Simulation summary

With DFT-PBE, we obtain for CsCl-type AuMg a C44 of 49.83 GPa, a Drude ħω_p (rms average over x, y and z) of 8.715 eV, a ⟨ρλ⟩ (orientational average) of 8.880 10⁻¹⁶ Ω m², a Poisson's ratio (Hill) of 0.335, a longitudinal wave velocity of the polycrystalline aggregate of 3.477 km s⁻¹ and a transverse elastic wave velocity in the polycrystal of 1.731 km s⁻¹.
With PET-OMat-S (machine-learned potential), we obtain for PtCu6 (R-3m) a C44 of 46.96 GPa, a Poisson's ratio (Hill) of 0.335, a longitudinal wave velocity of the polycrystalline aggregate of 4.602 km s⁻¹, a transverse elastic wave velocity in the polycrystal of 2.292 km s⁻¹ and an elastic-constant Debye temperature TD of 329.3 K.
Calculations on AlGaIn₂As₄ (P4̄2m, #111) (on the lattice of In2GaAlSb4) with MACE-MPA-0 (machine-learned potential) yield a C44 of 25.99 GPa, a Poisson's ratio (Hill) of 0.094, a longitudinal wave velocity of the polycrystalline aggregate of 3.501 km s⁻¹, a transverse elastic wave velocity in the polycrystal of 2.343 km s⁻¹ and an elastic-constant Debye temperature TD of 238.0 K.
In experiments on Al2Ru (orthorhombic TiSi2 type, Fddd), the Debye temperature is 520 K (ceramic, from elastic constants, ultrasonic pulse echo). With DFT-PBE, we obtain for Al₂Ru (I4/mmm, #139) a C44 of 165.8 GPa, a Poisson's ratio (Hill) of 0.205, a longitudinal wave velocity of the polycrystalline aggregate of 7.323 km s⁻¹, a transverse elastic wave velocity in the polycrystal of 4.460 km s⁻¹ and an elastic-constant Debye temperature TD of 608.9 K.
With GFN1-xTB (tight binding), we obtain for Sn₅Ge₄Pb (R3m, #160) a C44 of 17.47 GPa.
Calculations on Bi₃SbSe₆ (R3m, #160) with SevenNet-0+D3(BJ) (machine-learned potential) yield a C44 of 16.70 GPa and a Poisson's ratio (Hill) of 0.353.
With PET-OMat-S (machine-learned potential), we obtain for Cd5HgS5Se (P31m) a C44 of 14.44 GPa, a Poisson's ratio (Hill) of 0.354, a longitudinal wave velocity of the polycrystalline aggregate of 3.753 km s⁻¹, a transverse elastic wave velocity in the polycrystal of 1.786 km s⁻¹ and an elastic-constant Debye temperature TD of 199.6 K.
Calculations on copper gallium oxide (CuGaO₂) (R3m, #160) with MACE-MPA-0 (machine-learned potential) yield a C44 of 18.64 GPa.